{"compound": "Rb₂MgBr₂Cl₂", "space_group": "#139", "method": "PET-MAD-S 1.6 (machine-learned potential)", "polycrystalline shear modulus in the Voigt-Reuss-Hill approximation [GPa]": 11.35, "E_Hill [GPa]": 28.93, "elastic modulus C11 [GPa]": 43.49, "elastic modulus C12 [GPa]": 13.58, "elastic modulus C13 [GPa]": 10.35, "elastic modulus C33 [GPa]": 37.39}
{"compound": "Mg₃Hg₃S₄Se₂", "space_group": "#156", "method": "GGA-PBEsol", "polycrystalline shear modulus in the Voigt-Reuss-Hill approximation [GPa]": 15.33, "E_Hill [GPa]": 42.06, "elastic modulus C11 [GPa]": 77.83, "elastic modulus C12 [GPa]": 47.75, "elastic modulus C13 [GPa]": 39.81}
{"compound": "AlGa₄Sb₃As₂", "space_group": "#160", "method": "PET-OMat-S (machine-learned potential)", "atomic volume [A^3/atom]": 28}
{"compound": "C₆H₈N₁₀O₁₀", "space_group": "#2", "system": "external pressure of 1.5 GPa", "method": "rVV10", "atomic volume [A^3/atom]": 9, "lab value": "C6H8N10O10 (P-1) at ambient pressure: volume = 10.11 Å³/atom (173 K, diffraction)"}
{"compound": "Mg₄SSe₂Te", "space_group": "#21", "system": "C222 atomic arrangement", "method": "HSE", "formation energy from the elements [eV/atom]": -1.3}
{"compound": "MnFe₂PdNi₂", "space_group": "#47", "system": "external pressure of 3 GPa", "method": "GGA-PBEsol", "atomic volume [A^3/atom]": 11}
{"compound": "NaCl-type KH", "method": "GW (G₀W₀@PBE)", "calculated Eg [eV]": 5.9}
{"compound": "SnPt₃S₃Se₅", "space_group": "#6", "system": "+2% equibiaxial strain in (001), other strain components zero", "method": "rev-vdW-DF2", "average DOS within approximately ±0.4 eV of the Fermi level [states/eV per atom]": 0.205, "strain energy [meV/atom]": 10.11, "⟨σ∥⟩ (tension positive) [GPa]": 3.736}
{"compound": "Ca₂PbCl₆", "space_group": "#163", "method": "HSE06+D3", "relative energy vs. the P-31m ordering with 67% heteroatomic pairs [meV/atom]": -0.806}
{"compound": "CaCoNiGa2", "space_group": "P42/mmc", "system": "on the lattice of CaCoNiSi2", "method": "WC", "average DOS within approximately ±0.2 eV of the Fermi level [states/eV per atom]": 0.526}
{"compound": "Ba₂ScBiN₆", "space_group": "#123", "method": "GGA-PBEsol", "atomic volume [A^3/atom]": 16}
{"compound": "Pt5Cu7", "space_group": "Cm", "method": "r²SCAN", "average DOS within approximately ±0.4 eV of the Fermi level [states/eV per atom]": 0.573}
{"compound": "Ta₂MnCuPt₁₂", "space_group": "#139", "method": "PET-OMat-S (machine-learned potential)", "atomic volume [A^3/atom]": 15}
{"compound": "Ta₆V₂Pd", "space_group": "#71", "system": "[010] axis strained uniaxially by +0.5%", "method": "GGA-PBEsol", "atomic volume [A^3/atom]": 16}
{"compound": "Ir₂BC₃", "space_group": "#42", "method": "LDA", "remark": "doubtful: it includes the strain energy of another functional's geometry", "formation energy from the elements [eV/atom]": 0.3}
{"compound": "Pu4SeS3", "space_group": "Pm-3m", "system": "+2.4% biaxial strain in the (001) plane, other dimensions held", "method": "PBEsol+SOC", "net magnetization [μ_B/atom]": 2.5}